Calculated properties

MnNiTe₂ (11-20) surface [R-3m, no. 166], t_film = 5.7 Å by AM05 -> DOS within ~0.2 eV of E_F 0.538 states/eV per atom, spin polarisation in the vicinity of the Fermi level 14.33 %, largest local magnetic moment (spin contribution) 4.170 μB
GeO₄Si (100) surface [P-42₁m, no. 113], t_film = 8.6 Å by PBEsol+D3 -> conduction band minimum below the vacuum level 5.4 eV
bcc Fe [Im-3m, no. 229] by DFT-PBEsol -> V/N 11 Å3/atom; vs lab value: volume 11.78 Å³/atom (diffraction)
orthorhombic B₂Os (100) surface [Pmmn, no. 59], t_film = 4.3 Å by DFT-PBEsol -> surface energy 3.1 J/m²
NbWSSe3 [P3m1] by DFT (LDA) (remark: doubtful) -> DOS within ~0.4 eV of E_F 0.413 states/eV per atom
HfNi₂Sn₂Zr (11-20) surface [R3m, no. 160], t_film = 6.4 Å by DFT (LDA) -> WF 4.5 eV
CdAlGaS4 [C2] by DFT-r2SCAN (remark: doubtful) -> harmonic average of the effective mass of holes over crystal directions 0.710 mₑ
NiSn [Pnma, no. 62] by DFT (LDA) -> DOS within ~0.2 eV of E_F 0.283 states/eV per atom
Co₄Ru [C2/m, no. 12] by DFT-PBEsol -> unit-cell edge length a 8.258 Å, b 2.515 Å, lattice constant c 6.079 Å, mass per unit volume 10.24 g/cm³, mean nearest-neighbor separation 2.438 Å, conventional unit-cell parameter β 120.1 °
Be₁₂Ta [C2/m, no. 12], V(Be) (q = 0) (12-fold site), 26-atom host supercell, Be-rich regime by DFT-PBE (remark: doubtful: it includes the strain energy of another functional's geometry) -> formation enthalpy 1.6 eV
Al₂CoCu [P4/mmm, no. 123] by MACE-MPA-0 (machine-learned potential) -> min. optical phonon freq. at Γ (imag. as negative) 132.1 cm^-1
Pd2Pt2Br7Cl, sheet by DFT-HSE06 -> conduction band minimum below the vacuum level 4.4 eV
CaMg₃ [Fm-3m, no. 225], Au(Mg) (next to 8 Mg), 1-in-24 replacement by DFT-PBEsol -> DOS within ~0.4 eV of E_F 0.528 states/eV per atom
MnCoB2 [Pmn21], (100) surface, 6.0 Å film by SevenNet-l3i5 (machine-learned potential) -> surface energy 2.7 J/m²
PtRb₂S₂ (100) surface [Immm, no. 71], t_film = 7.4 Å by DFT-PBE -> mean nearest-neighbor separation 2.643 Å, film thickness (nucleus to nucleus) 6.711 Å, minimum nearest-neighbour distance 2.198 Å
O₅TiW (100) surface [Pmn2₁, no. 31], t_film = 5.7 Å by DFT-PBEsol -> mean nearest-neighbor separation 1.781 Å, film thickness (nucleus to nucleus) 5.785 Å, minimum nearest-neighbour distance 1.705 Å